First-principles data

We ran HSE on rutile germanium dioxide [P4₂/mnm] and found that its calculated VBM–CBM gap is 3.08 eV. In the lab, GeO2 (P42/mnm) shows a band gap of 4.68 eV (rutile). When a two-dimensional crystal of boron phosphide is calculated with GGA-PBE, the calculated VBM–CBM gap is 0.90 eV. We ran GGA-PBE on iron vanadate [Cmcm] (cell parameters taken from FePO₄) and found that its largest local spin magnetic moment μ_spin is 3.687 μ_B. In the lab, unstrained FeVO4 (P-1) shows an ordered moment of 4.51 μB (for Fe, the largest of three sites, along the ellipse's major axis, at 2 K, by neutron diffraction). When FeMnNi [Fmm2] (uniaxial strain ε = +2% along [100]) is calculated with GGA-PBE, the atomic volume is 11.1 A^3/atom. When SnPbSeTe [Pm] is calculated with rVV10, the E_form is -0.42 eV/atom. We ran PBE+U on Ag₆TiCr₂F₁₈ [P-3m1] and found that its atomic volume is 15.0 A^3/atom. We ran r2SCAN+rVV10 on fcc platinum and found that its atomic volume is 15.2 A^3/atom. In experiments on it, the volume is 15.09 Å³/atom (diffraction). We ran HSE on a two-dimensional crystal of ZrSnS₄ and found that its electron affinity (EA) is 6.00 eV.